We ran PBE on a (110)-oriented cubic MgAg2Al surface (space group Fm-3m, No. 225) (6.9 Å film) and found that its electron work function is 4.25 eV. We ran PBEsol on a P substitutional on N (PN) (site 3 of 4) in tetragonal Ta3Mo3N4 (space group P4mm, No. 99) (6.25% P) and found that its DOS near E_F (about ±0.4 eV) is 0.348 states/eV per atom. When a Ta substitutional on Hf (TaHf) in orthorhombic ordered Hf0.5Ti0.5O2 (space group P21212, No. 18) (1 in 4) is calculated with r2SCAN, the length of lattice vector a is 4.697 Å, the b lattice parameter is 5.087 Å, the length of lattice vector c is 5.624 Å, the mean dopant–neighbour distance over the 6 closest atoms is 1.993 Å and the ΔV/V (per-atom volumes) is 0.085 %. We ran optB88-vdW on a Ge substitutional on Al (GeAl) (next to 1 Co) in trigonal CoAg3Al6 (space group P3m1, No. 156) (1 in 18) (remark: doubtful: it includes the strain energy of another functional's geometry) and found that its energy of substitution is 0.95 eV. When a (111)-oriented diamond cubic silicon surface (space group Fd-3m, No. 227) (12.6 Å film, hydrogen-capped) is calculated with HSEsol, the EA is 3.62 eV. We ran LAK on a neutral vacancy on the Ge sublattice (VGe) (site 2 of 7) in trigonal PbGe7 (space group P3m1, No. 156) (32-atom cell) (remark: doubtful) and found that its DOS near E_F (about ±0.4 eV) is 0.218 states/eV per atom. When tetragonal Y2VPO8 (space group I-4m2, No. 119) is calculated with PBEsol, the static dielectric constant ε_0 is 10.4. When a Se substitutional on As (SeAs) in monoclinic ordered KMgSb0.5As0.5 (space group C2/c, No. 15) (1 in 4) is calculated with PBEsol (remark: doubtful), the total spin magnetic moment of the cell is 0.222 μB and the largest atomic spin magnetic moment is 0.008 μB. We ran PW91 on a (11-20)-oriented hexagonal RbLi4La surface (space group P6/mmm, No. 191) (7.8 Å film) and found that its electron work function is 2.69 eV. When a (100)-oriented orthorhombic Si3GeSn2 surface (space group Imm2, No. 44) (4.1 Å film, hydrogen-capped) is calculated with PBE (remark: doubtful: it includes the strain energy of another functional's geometry), the surface formation energy with respect to the bulk and H2 molecules is 0.116 J/m^2. We ran PW91 on a Ge substitutional on P (GeP) in trigonal Ga2NP (space group P3m1, No. 156) (1 in 9) and found that its DOS near E_F (about ±0.4 eV) is 0.112 states/eV per atom. When tetragonal RbLaMg2O4 (space group P4/mmm, No. 123) is calculated with MACE-MPA-0 (machine-learned potential), the mean atomic volume is 16.2 Å3/atom. We ran PBEsol on monoclinic Hf4Zr3ScSi4Ge4 (space group Cm, No. 8) and found that its mean atomic volume is 17.5 Å3/atom. We ran PBEsol on monoclinic In4AlGaAs4Sb2 (space group C2, No. 5) and found that its mean interatomic distance between aluminum and its 4 nearest neighbouring atoms is 2.581 Å and its mean interatomic distance between gallium and its 4 nearest neighbouring atoms is 2.581 Å. We ran EAM (force field) on orthorhombic Fe2CoCu (space group Pmmm, No. 47) and found that its shear modulus (VRH average) is 40.45 GPa and its aggregate Young's modulus Y (VRH) is 110.1 GPa. When the (11-20) surface of ferroelectric LiTaO3 (space group R3c) (10.4 Å film) is calculated with TPSS, the calculated minimum direct energy gap is 3.553 eV. As measured, bulk LiTaO3 (R3c) has a smallest direct gap of 4.9 eV (298 K). When orthorhombic CaHg (space group Cmmm, No. 65) (under +1% of biaxial strain in the (110) plane) is calculated with r2SCAN, the DOS near E_F (about ±0.4 eV) is 0.561 states/eV per atom. We ran PBEsol on the (001) surface of cubic TiS2 (space group Fd-3m) (9.8 Å film) (remark: doubtful: it includes the strain energy of another functional's geometry) and found that its surface formation energy is 0.49 J/m^2. When a (010)-oriented orthorhombic Ta3CN2 surface (space group Imm2, No. 44) (4.5 Å film) is calculated with PBEsol, the DOS near E_F (about ±0.2 eV) is 0.954 states/eV per atom. We ran PBE on a (10-10)-oriented trigonal AgNiSn2 surface (space group P-3m1, No. 164) (10.8 Å film) and found that its electron work function is 4.25 eV. When a (110)-oriented monoclinic FeNiP4 surface (space group P2/m, No. 10) (5.0 Å film) is calculated with PBEsol (remark: doubtful), the calculated VBM–CBM gap is 0.00 eV. When a (311)-oriented cubic molybdenum surface (space group Im-3m, No. 229) (5.7 Å film) is calculated with PBEsol, the DOS near E_F (about ±0.2 eV) is 1.001 states/eV per atom. We ran MS2 on tetragonal Cd2ZnS2Se (space group I-4m2, No. 119) and found that its calculated width of the largest electronic gap close to E_F is 1.358 eV and its calculated energy gap between occupied and unoccupied states is 1.358 eV. When a (100)-oriented orthorhombic In2AlP3 surface (space group Imm2, No. 44) (8.1 Å film) is calculated with HSE06@PBE, the ionization energy is 5.84 eV. We ran HSE06+D3(BJ) on a Cl substitutional on O (ClO) in tetragonal thorium dioxide (space group I4/mmm, No. 139) (under -2% of biaxial strain in the (001) plane, 1 in 16) and found that its calculated width of the largest electronic gap close to E_F is 5.293 eV, its calculated energy gap between occupied and unoccupied states is 0.000 eV, its total spin magnetic moment of the cell is 1 μB and its largest atomic spin magnetic moment is 0.030 μB. Experimentally, undoped ThO2 (fluorite (cubic), Fm-3m) has a band gap of 5.4 eV (single crystal, spectroscopic ellipsometry). When a sheet of BaSnF4 (space group P4/nmm) (1 layer) is calculated with rev-vdW-DF2, the EA is 1.74 eV. We ran PET-OMat-S (machine-learned potential) on a (010)-oriented monoclinic ordered SnSi1.5Ge1.5C surface (space group Cm, No. 8) (7.5 Å film) and found that its surface formation energy is 0.77 J/m^2. When the (11-20) surface of In2CS (space group R3m) (5.7 Å film) is calculated with PBEsol, the average nearest-neighbor distance ⟨d_NN⟩ is 2.232 Å, the slab thickness between the outermost nuclei is 4.118 Å and the separation of the closest pair of atoms is 2.104 Å. We ran LDA on a neutral vacancy on the Cl sublattice (VCl) in cubic Rb2SbCl6 (space group Fm-3m, No. 225) (36-atom cell, from the pure elements) (remark: doubtful: it includes the strain energy of another functional's geometry) and found that its energy of formation is 1.29 eV. We ran PBE+D3(BJ) on HfZrP2I2 (space group Pm) and found that its static dielectric constant ε_0 is 19.0. We ran PBEsol on the (11-20) surface of 2H-ScCuO2 (space group P63/mmc) (6.4 Å film) and found that its EA is 2.09 eV. We ran SCAN on zinc-blende boron phosphide (space group F-43m, No. 216) and found that its calculated VBM–CBM gap is 1.54 eV. Experiment gives it a band gap of 2.1 eV.